DFT results

According to AM05, IrNiPtCu3 (P3m1) (1 + 1 superlattice) has a DOS near E_F (about ±0.4 eV) of 0.840 states/eV per atom, a spin polarization around the Fermi energy of -17.93 % and a highest spin magnetic moment among all atomic sites of 0.638 Bohr magnetons.
At the r2SCAN+D3(BJ) level, Janus SnSSe (P3m1) shows a calculated electronic band gap of 1.2 eV. Experiment gives SnSSe (alloy, P-3m1) a band gap of 1.59 eV (nanostructure, diffuse reflectance).
At the PBE level, GaN (P63/mmc) shows a CBM effective mass of 0.15 m₀. In the lab, GaN (wurtzite, P63mc) shows an electron mass of 0.2 m_e (300 K).
According to PBE, K2PtS2 (Immm) (remark: doubtful) has a harmonic mean of the directional hole effective masses of 1.755 m₀.